Simulation summary

* 1T-HfS<sub>2</sub> (P-3m1), (0001) in-plane biaxial strain of +1.5%, no out-of-plane cell relaxation: rev-vdW-DF2 (remark: without LO-TO splitting) highest zone-center phonon frequency 317 cm-1; vs observed: unstrained HfS2 (1T, P-3m1): highest zone-centre phonon 337.4 cm⁻¹ (single crystal, 300 K, Raman scattering)
* Ga4N2PAs (Pmm2): HSE (remark: doubtful: it includes the strain energy of another functional's geometry) formation energy -0.21 eV/atom
* YScCu2O2S2 (P4mm): SevenNet-0+D3(BJ) (machine-learned potential) volume 14.0 Å³/atom
* rock-salt BaO, +1.2% (001) biaxial strain: HSE06+BSE refractive index at 589 nm with excitons 2.165; vs observed: unstrained BaO (Fm-3m): refractive index 1.883 (extrapolated to infinite wavelength)
* Fe<sub>3</sub>GaSi<sub>2</sub> (P6/mmm): HSE12 calculated band gap 0.00 eV
* Mg<sub>2</sub>SiO<sub>4</sub> (P-3m1): r²SCAN lowest optical phonon at the zone centre (negative if imaginary) 155.4 cm⁻¹, mean lattice thermal conductivity at 300 K 9.450 W/(m K), lattice thermal conductivity across the c axis at 300 K 6.533 W/(m K), lattice thermal conductivity along the c axis at 300 K 15.28 W/(m K), mean lattice thermal conductivity at 300 K with a single isotope of each element 9.640 W/(m K); vs observed: Mg2SiO4 (forsterite, Pnma): thermal conductivity 3.336 W/(m K) (ceramic), thermal conductivity 5.12 W/(m K) (average over directions), thermal conductivity 3 W/(m K) (ceramic, approximate typical value)
* HfAuGa (F-43m): r²SCAN highest zone-centre vibration of the computed cell 193.6 cm⁻¹
* CaCdGa3 (F222): vdW-DF3-opt2 volume 20.8 Å³/atom
* ordered In<sub>0.5</sub>Al<sub>0.5</sub>P (P-4m2): HSE (remark: without LO-TO splitting) highest zone-center phonon frequency 435 cm-1
* TiPtS<sub>2</sub>Se<sub>2</sub> (P3m1): r²SCAN+D3(BJ) volume 20.6 Å³/atom
* CdI2-type SiS<sub>2</sub> (P-3m1): BEEF-vdW calculated band gap 1.55 eV
* pyrochlore Y2Hf2O7 (Fd-3m): r²SCAN static dielectric constant 35.8